When zirconium digermanide (001) [Cmcm, no. 63] is calculated with DFT-r2SCAN, the workfunction is 4.24 eV.
When Hf₃TaN₂ (100) [Cmcm, no. 63] is calculated with DFT-r2SCAN, the workfunction is 3.62 eV.
When Tl₃Mn₂F₇ [I4/mmm, no. 139] is calculated with DFT-HSE06, the computed minimum direct energy gap is 3.89 eV.
When tau-Hf₂Co₂₁B₆ is calculated with DFT-r2SCAN, the V/N is 10.1 A^3/atom.
When BiInS2 [P21/m] is calculated with r2SCAN+rVV10, the V/N is 26.4 A^3/atom.
We ran Meep, on r2SCAN with the gap of HSE06 on SrTiN₂ [P4/nmm, no. 129] and found that its flat-lens zone efficiency at λ = 532 nm is 23.3 %.
We ran r2SCAN+rVV10 on stannite Cu₂HgSiTe₄ and found that its highest principal lattice thermal conductivity (LTC) at 300 K from an r2SCAN phonon BTE calculation is 2.81 W/m·K.
When η6-Cu5Sn4 [C2] is calculated with DFT-r2SCAN, the formation energy is 0.03 eV per atom.
We ran DFT-r2SCAN on Cu2GaAlTe2S2 [C2] and found that its elastic shear modulus is 31 GPa and its modulus of elasticity is 80 GPa.
When As [Pm-3m] is calculated with r2SCAN+rVV10, the elastic shear modulus is 52 GPa and the modulus of elasticity is 131 GPa. Experiment gives As (R-3m) a Young's modulus of 39.8 GPa.
When TbMg [Fd-3m, no. 227] is calculated with DFT-r2SCAN, the V/N is 27.6 A^3/atom. When TbMg (Pm-3m) is measured, the volume is 26.96 Å³/atom (diffraction).
We ran DFT-HSE06 on Ba3Ta2O8 [I41/a] and found that its computed minimum direct energy gap is 5.53 eV.